## NaCl-type BrLi, using the r²SCAN-relaxed structure
r2SCAN with independent particles and G0W0's gap results
electronic contribution to the dielectric constant: 3.00
experiment: electronic permittivity = 3.16

## montebrasite (AlHLiO$_{5}$P)
PBE results
electronic contribution to the dielectric constant: 2.76

## triclinic K$_{2}$Mo$_{2}$O$_{7}$ (P$\bar{1}$)
HSEsol results
electronic contribution to the dielectric constant: 3.04

## akermanite Ca$_{2}$MgO$_{7}$Si$_{2}$
r2SCANh results
electronic contribution to the dielectric constant: 2.67

## rock-salt SrS (Fm-3m)
B3LYP results
electronic contribution to the dielectric constant: 4.09
experiment: electronic permittivity = 4.36 (rock-salt)

## orthorhombic GaLaO$_{3}$
HSE06 results
electronic contribution to the dielectric constant: 4.35

## tetragonal OPb (P4/nmm)
revPBE+D3 results
electronic contribution to the dielectric constant: 6.76

## orthoferrite FeO$_{3}$Yb (Pnma)
B3LYP results
electronic contribution to the dielectric constant: 5.40

## cubic CdIn$_{2}$S$_{4}$ (Fd$\bar{3}$m), using the r2SCAN-rVV10 relaxed structure
r2SCAN results
electronic contribution to the dielectric constant: 6.35
experiment: electronic permittivity = 6.5

## tetragonal MoO$_{4}$Sr
HSE06 results
electronic contribution to the dielectric constant: 3.27

## Cr2O3 (R-3c)
PBE+D3 results
electronic contribution to the dielectric constant: 10.1
experiment: electronic permittivity = 6.5 (square of refractive index)

## TbMnO3 (Pnma)
RPBE results
electronic contribution to the dielectric constant: 7.06
experiment: electronic permittivity = 5.73 (orthorhombic distorted perovskite, single crystal, along c, infrared reflectivity)

## monoclinic BaGa$_{2}$Ge$_{2}$O$_{8}$ (P2$_{1}$/c)
LDA results
electronic contribution to the dielectric constant: 3.11

## 2H-S$_{2}$Sn (P$\bar{3}$m1), r2SCAN-D4 optimized structure
r2SCAN results
electronic contribution to the dielectric constant: 6.61
experiment: electronic permittivity = 5.7 (along c)

## perovskite samarium scandium oxide
LDA results
electronic contribution to the dielectric constant: 4.90

## CdGeP$_{2}$ chalcopyrite, r2SCAN-D4 optimized structure
r2SCAN results
electronic contribution to the dielectric constant: 10.7
experiment: electronic permittivity = 9.85 (chalcopyrite)

## tetragonal IKO$_{4}$ (I4$_{1}$/a)
HSEsol results
electronic contribution to the dielectric constant: 2.57

## rhombohedral Sb$_{2}$Te$_{3}$ (R$\bar{3}$m)
HSEsol results
electronic contribution to the dielectric constant: 37.6
experiment: electronic permittivity = 51 (in the basal plane, 300 K, infrared reflectance)

## X2-O$_{5}$SiY$_{2}$
PBE+D3 results
electronic contribution to the dielectric constant: 3.51
experiment: electronic permittivity = 3.11 (least principal value, infrared generalized ellipsometry)

## monoclinic Bi$_{2}$Mo$_{2}$O$_{9}$ (P2$_{1}$/c)
HSE06+D3 results
remark: D3 may have made this false
electronic contribution to the dielectric constant: 4.71

## rock-salt BaO
B3LYP results
electronic contribution to the dielectric constant: 3.60
experiment: electronic permittivity = 4 (square of refractive index)

## trirutile-type MgO$_{6}$Ta$_{2}$
revPBE results
electronic contribution to the dielectric constant: 5.04

## monoclinic CaCuO$_{7}$P$_{2}$ (P2$_{1}$/c)
HSE06 results
electronic contribution to the dielectric constant: 2.79

## B4C (Cm)
r2SCAN0 results
electronic contribution to the dielectric constant: 6.33